We ran GGA-PBE on trigonal La$_2$TeO$_6$ in #164 and found that its energy of formation is -2.37 eV per atom. When cubic inverse perovskite Ca$_3$SiO is calculated with r²SCAN+rVV10, the volume is 20.5 Å³ per atom. Experiment gives Ca3SiO (Pnma) a volume of 20.98 Å³/atom (diffraction). When monoclinic Li$_3$Al$_2$CrO$_6$ in #12 is calculated with r2SCAN meta-GGA, the volume is 8.2 Å³ per atom. We ran r²SCAN+rVV10 on rhombohedral TlBr in #160 and found that its net moment is 0.00 μB per atom. When YMn2ReO6 in P21 is calculated with r2SCAN meta-GGA, the energy of formation is -2.33 eV per atom. When rhombohedral Cs$_2$Fe$_2$O$_3$Cl$_2$ in #155 is calculated with GGA-PBE, the net moment is 0.00 μB per atom. We ran GGA-PBE on monoclinic BaZnB$_2$O$_5$ in #5 and found that its volume is 13.7 Å³ per atom. We ran r2SCAN meta-GGA on ZrIr2Cu in I4/mmm and found that its density is 14.66 g/cm³, its energy above competing phases is 149 meV/atom, its cohesive energy is 6.45 eV/atom and its states at Fermi level is 0.64 per eV per atom. We ran r²SCAN+rVV10 on rhombohedral K$_4$CdP$_2$ in #166 and found that its energy of formation is -0.46 eV per atom. We ran r2SCAN meta-GGA on trigonal NaBaCoC$_2$ in #156 and found that its largest atomic moment is 0.94 μB, its magnetisation is 0.00 T, its size of the spin polarisation at Fermi level is 0.0 % and its lead of parallel spins over the best other order is -37 meV per magnetic atom. We ran r2SCAN meta-GGA on tetragonal ZnSO$_4$ in #82 (gap: HSE06, wavelength: 589, thickness: 500) and found that its computed Kane energy of the transition across the least direct gap is 0.24 eV. When monoclinic ZrMo$_2$O$_8$ in #12 is calculated with r²SCAN+rVV10, the net moment is 0.00 μB per atom. When NaVWO6 in P3 (metal: Na) is calculated with r2SCAN meta-GGA, the reduction limit against Na is 2.77 V, the capacity for Na of the first step of reduction is 34 mAh/g, the oxidation limit against Na is 3.74 V and the capacity for Na of the first step of oxidation is 51 mAh/g. We ran r²SCAN+U on Lu3InO6 in R3 and found that its net moment is 0.00 μB per atom. When RbK2GaBi2 in Ibam is calculated with HSE06 hybrid DFT, the computed band gap is 0.45 eV. We ran DFT-LDA on tetragonal AcZn$_2$GeSi in #107 and found that its energy of formation is -0.44 eV per atom. We ran GGA-PBE on orthorhombic Cr$_3$BC in #63 and found that its volume is 9.2 Å³ per atom. We ran r²SCAN+U on K2V5O10 in C2/m and found that its volume is 11.7 Å³ per atom. When cubic Hf$_2$TcIr in #225 is calculated with r2SCAN meta-GGA, the density is 15.66 g/cm³, the cohesive energy is 7.45 eV/atom and the states at Fermi level is 0.15 per eV per atom. We ran GGA-PBE on orthorhombic Os$_4$Pt$_5$Pb in #65 and found that its bulk modulus is 225 GPa. When K2BaI4 in Cc is calculated with r²SCAN+rVV10, the volume is 41.1 Å³ per atom. We ran HSE06 hybrid DFT on trigonal Na$_3$Al(BO$_3$)$_2$ in #164 and found that its computed band gap is 4.62 eV. When TbCuGe in P-6m2 is calculated with r2SCAN meta-GGA, the density is 8.40 g/cm³, the energy above competing phases is 46 meV/atom and the states at Fermi level is 0.54 per eV per atom. When AgInF4 in C2/c is calculated with r2SCAN meta-GGA, the density is 5.73 g/cm³, the energy above competing phases is 45 meV/atom and the cohesive energy is 3.69 eV/atom.